Calculated properties

According to r2SCAN, InGaO3 (R3c) (+0.8% biaxial strain in the (0001) plane) has a mean atomic volume of 11.1 Å3/atom. When unstrained InGaO3 (P63/mmc) is measured, the volume is 11.42 Å³/atom (diffraction). At the MEAM (force field) level, Fe2Co3Ni3 (P-4m2) (-0.8% biaxial strain in the (001) plane) shows a mean atomic volume of 11.2 Å3/atom. According to PET-OMat-S (machine-learned potential), MgMnBi (F-43m) has a mean atomic volume of 23.9 Å3/atom. According to PBE, Sn₄GeSTe₄ (R3m) (biaxially strained by +2% in the (112̄0) plane) has a mean atomic volume of 31.5 Å3/atom. According to r2SCAN+D3(BJ), CsAu3SbCl (P3m1) (remark: doubtful: it relaxed to a cell whose proportions differ from the given one's by over 8%) has a mean atomic volume of 30.9 Å3/atom. According to PET-MAD-S 1.6 (machine-learned potential), TaWMoN₃ (P3m1) has a mean atomic volume of 10.3 Å3/atom. According to LDA, Cs₂AgBiF₆ (Fm3̄m) has a mean atomic volume of 18.9 Å3/atom. At the PBEsol level, hafnium titanate (I4̄m2) (biaxially strained by -2.4% in the (001) plane) shows a mean atomic volume of 12.4 Å3/atom. According to Stillinger-Weber (force field), HgZnSe₂ (P3m1) (P3m1 ordering, 12% unlike pairs) has a mean atomic volume of 25.3 Å3/atom. According to PBE, VCuO4 (Imma) (+2% uniaxial strain along [001]) has a mean atomic volume of 12.1 Å3/atom. At the r2SCAN level, Zn₈SnSiGe₂ (I4/mmm) shows a mean atomic volume of 18.2 Å3/atom. At the PBEsol level, EuScMn4P4 (P2/m) (+0.8% uniaxial strain along [010]) shows a mean atomic volume of 15.4 Å3/atom. According to EAM (force field), L12 Ni₃Pt (Pm3̄m) has a mean atomic volume of 11.4 Å3/atom. At the SevenNet-0 (machine-learned potential) level, Si₂Ge (P6₃/mmc) (under 15 GPa pressure) shows a mean atomic volume of 14.0 Å3/atom. At the PBEsol level, CSi₃ (R3m) shows a mean atomic volume of 14.1 Å3/atom. At the PBEsol level, BaSr₂Ti₃O₉ (P3̄m1) (biaxially strained by +1% in the (112̄0) plane) shows a mean atomic volume of 12.2 Å3/atom. According to PBEsol, SiO2 (Pccn) has a mean atomic volume of 14.0 Å3/atom. Experiment gives SiO2 (P3221) a volume of 12.57 Å³/atom (diffraction). At the PW91 level, In₂GaAlO₆ (P6̄m2) shows a mean atomic volume of 11.7 Å3/atom. According to PBEsol, rubidium cadmium bromide (P6₃mc) has a mean atomic volume of 32.7 Å3/atom. At the PBE level, B2 CuZn (under 7.5 GPa pressure) shows a mean atomic volume of 12.3 Å3/atom. As measured, CuZn (Pm-3m) at ambient pressure has a volume of 12.77 Å³/atom (diffraction). At the SevenNet-0+D3(BJ) (machine-learned potential) level, TiSiN₂O (Cc) shows a mean atomic volume of 14.2 Å3/atom. At the revPBE level, fluorite hafnium dioxide shows a mean atomic volume of 11.2 Å3/atom. Measurements on it find a volume of 11.15 Å³/atom (diffraction). According to rev-vdW-DF2, B₆N₅As (R32) (under 4.5 GPa pressure) has a mean atomic volume of 9.3 Å3/atom. According to PBEsol, Cs₂MnS₂ (Ibam) has a mean atomic volume of 31.7 Å3/atom. As measured, it has a volume of 33.54 Å³/atom (diffraction).